Computed values

## cubic cobalt phosphide (CoP₂) [Pa3̄]
HSE03 results
calculated E_g: 0.00 eV
experiment: CoP2 (P21/c): band gap = 0.34 eV (powder, temperature dependence of resistivity)